[PET-OMat-S (machine-learned potential)] Al3 Fe4 Mn1 [P4/mmm, No. 123], ε_[001] = +2%, uniaxial: volume per atom = 11.7 Å³ per atom
[r2SCAN meta-GGA] C6 Ge1 Si3 [Cm, No. 8], ε_[100] = -1.2%, uniaxial: maximum first-shell Si–neighbour separation r_max = 1.924 angstrom, mean ε_trans = 0.136 %
[HSE06 hybrid DFT] Ba6 S1 Se3 Te2 [C2/m, No. 12], -2.4% (100) biaxial strain: lattice constant a = 20.90 angstrom, lattice constant b = 4.640 angstrom, cell length c = 9.314 angstrom, theoretical density = 5.085 g/cc, ⟨d_NN⟩ = 3.248 angstrom, smallest first-neighbour distance of barium = 3.203 angstrom
[DFT (PBEsol)] GaNbO4 [C2/m], +1.5% biaxial strain in the (001) plane: electron band mass = 1.88 m_e
[DFT (PBEsol)] As1 Bi2 O8 V1 [I-4, No. 82]: volume per atom = 12.6 Å³ per atom
[MACE-MPA-0 (machine-learned potential)] Al3 As3 Ga1 Sb1 [P3m1, No. 156], -1.2% (0001) biaxial strain: strain energy E_s = 3.069 meV atom⁻¹, mean in-plane normal stress in the tension-positive convention = -1.663 GPa
[DFT (PBEsol)] Ag3 Nb1 [Fm-3m, No. 225]: volume per atom = 16.8 Å³ per atom
[BLYP] Ge3 Si1 Ta4 Zr4 [Pm, No. 6], with the lattice vectors of Zr4Mo4SiGe3: density of electronic states g(E) within roughly 0.4 eV on either side of the Fermi level = 0.551 states/eV per atom
[DFT-LDA] CaCdPH [P63mc], +1% biaxial strain in the (0001) plane: electron band mass = 0.45 m_e
[rVV10] H1 S2 V1 [R3m, No. 160], ε_[1-100] = +3%, uniaxial (remark: doubtful): electron band mass = 1.23 m_e
[PBEsol+DMFT] Bi2 O8 Ru1 Ti1 [Amm2, No. 38]: maximum dynamically screened moment of a d shell in the paramagnetic state = 0.499 μ_B, highest instantaneous on-site magnetic moment of the d electrons = 1.753 μ_B, quasiparticle mass enhancement 1/Z = 1.285
[r2SCAN+rVV10] Pt1 Se3 Sn1 [C2/m, No. 12], [100]–[010] shear strain: +3.6%: electron band mass = 0.33 m_e
[HISS] Co2Fe5Pd [Imm2]: density of electronic states g(E) within roughly 0.2 eV on either side of the Fermi level = 0.282 states/eV per atom, spin polarization near E_F = -29.25 %, highest spin magnetic moment among all atomic sites = 3.349 μ_B
[r2SCAN+rVV10] Ni1 Si2 Ta1 [Cmcm, No. 63], with the lattice vectors of ZrNiSi2: density of electronic states g(E) within roughly 0.2 eV on either side of the Fermi level = 0.430 states/eV per atom
[DFT (PBEsol)] O7 V2 Y2 [Fd-3m, No. 227], pressurized to 4.5 GPa: magnetization M = 0.18 μ_B/atom
[MACE-MPA-0 (machine-learned potential)] O2 Si1 [P6222, No. 180], ε_[0001] = -2.4%, uniaxial: volume per atom = 13.9 Å³ per atom; vs lab value: unstrained O2 Si1 (P6222): volume = 13.23 Å³/atom (diffraction)
[PET-OMat-S (machine-learned potential)] C3 N3 Ti4 V2 [P3m1, No. 156]: E_f = -0.81 eV atom⁻¹
[DFT (PBEsol)] IrPTe [P21/c]: minimum optical phonon frequency ω_min at the Γ point (imaginary modes negative) = 99.68 cm-1
[DFT (PBEsol)] NdAlSi2 [P-3m1], +0.8% biaxial strain in the (0001) plane: density of electronic states g(E) within roughly 0.2 eV on either side of the Fermi level = 1.617 states/eV per atom, spin polarization near E_F = 80.16 %, highest spin magnetic moment among all atomic sites = 3.201 μ_B, strain energy E_s = 1.328 meV atom⁻¹, mean in-plane normal stress in the tension-positive convention = 1.269 GPa
[r2SCAN meta-GGA] NbMo2SiC4 [P3m1], P3m1 order with 30% unlike pairs: theoretical density = 5.961 g/cc, ⟨d_NN⟩ = 1.968 angstrom
[MACE-MPA-0 (machine-learned potential)] Ba1 K2 Se4 Si1 [I-42m, No. 121] (remark: without LO-TO splitting): highest phonon wavenumber at q = 0 (without LO–TO splitting) = 376 cm-1
[r2SCAN+D3(BJ)] Ge1 S1 [Imma, No. 74]: volume per atom = 26.0 Å³ per atom; vs lab value: Ge1 S1 (Pnma): volume = 20.48 Å³/atom (diffraction)
[HSE06 hybrid DFT] Ag1 Ga1 Te2 [P3m1, No. 156]: density of electronic states g(E) within roughly 0.2 eV on either side of the Fermi level = 0.264 states/eV per atom, Fermi velocity averaged over the Fermi surface = 4.566 10⁵ m/s
[r2SCAN+rVV10] CrCoF6 [R-3] (remark: doubtful: the run may have ended in a false, metastable or unconverged electronic or spin state): calculated bandgap energy = 0.00 eV
[HSE03] S2 Se1 Y2 [C2, No. 5] (remark: doubtful: it includes the strain energy of another functional's geometry): relative energy E_rel (reference: Immm ordering) = 18.24 meV atom⁻¹
[SCAN] Hf1 Mo1 S2 Te2 [P3m1, No. 156] (remark: doubtful: it includes the strain energy of another functional's geometry): E_f = -0.79 eV atom⁻¹
[SevenNet-0 (machine-learned potential)] Cs2NbVS4 [P-6m2]: volume per atom = 22.5 Å³ per atom
[TM] Hf1 La2 Mg1 O6 [R-3, No. 148], with the lattice vectors of MgLa2GeO6: calculated bandgap energy = 4.68 eV
[PET-OMat-S (machine-learned potential)] Ir3 V1 [I4/mmm, No. 139]: elastic modulus C44 = 240.8 GPa, VRH Poisson's ratio = 0.249, v_L (polycrystal) = 5.582 km/s, transverse elastic wave velocity in the polycrystal = 3.227 km/s, θ_D from the mean sound velocity = 441.0 K
[DFT (PBEsol)] Br6 Ge1 K2 [I4/m, No. 87]: E_f = -1.22 eV atom⁻¹
[HSE06 hybrid DFT] Cl2 Cr1 F1 [Immm, No. 71], -1% (001) biaxial strain: hole eff. mass (directional harmonic avg.) = 1.743 m_e, highest spin magnetic moment among all atomic sites = 2.915 μ_B
[rev-vdW-DF2] Mg2Ga2S5 [P-3m1], +2% biaxial strain in the (0001) plane: strain energy E_s = 6.510 meV atom⁻¹, mean in-plane normal stress in the tension-positive convention = 2.596 GPa